Computed values

Within LDA, the (11-20) surface of GaAlO3 in R3c (9.9 Å film) is found to have a valence band maximum below the vacuum level of 7.42 eV.
A (11-20)-oriented surface of wurtzite AlSb (10.9 Å thick layer) was studied in HSE06@PBE, where its valence band maximum below the vacuum level equals 5.29 eV. In experiments on AlSb (F-43m), the ionisation energy is 5.2 eV.
A (0001)-oriented surface of β-N4Sn3 (3.4 Å thick layer) was studied in PBE, where its valence band maximum below the vacuum level equals 6.28 eV. In experiments on N4Sn3 (Fd-3m), the ionisation energy is 5.9 eV (film).
Within PBEsol, the (110) surface of rock-salt ScN in Fm-3m (12.7 Å film) is found to have a valence band maximum below the vacuum level of 3.30 eV.